wurtzite InSb (No. 186) | PET-OMat-S+D3(BJ) (machine-learned potential) | B_0: 38 GPa [experiment: InSb (F-43m): bulk modulus 46.6 GPa (300 K, from measured elastic constants)]
trigonal ordered Sc0.5In0.25Ga0.25N (No. 156), P3m1 order with 10% unlike pairs | DFT (PBE) | energy difference ΔE with respect to the P3m1 arrangement having 40% dissimilar-atom pairs: -8.801 meV/atom
α-ThSi2-type LaSi2 | vdW-DF-cx | calculated E_gap: 0.00 eV [experiment: band gap 0 eV (tetragonal, a metal, no gap)]
tetragonal NiRuSi4 (No. 123) | MACE-MPA-0 (machine-learned potential) (remark: doubtful: it relaxed to a cell whose proportions differ from the given one's by over 8%) | minimum optical phonon frequency ω_min at the Γ point (imaginary modes negative): 93.12 1/cm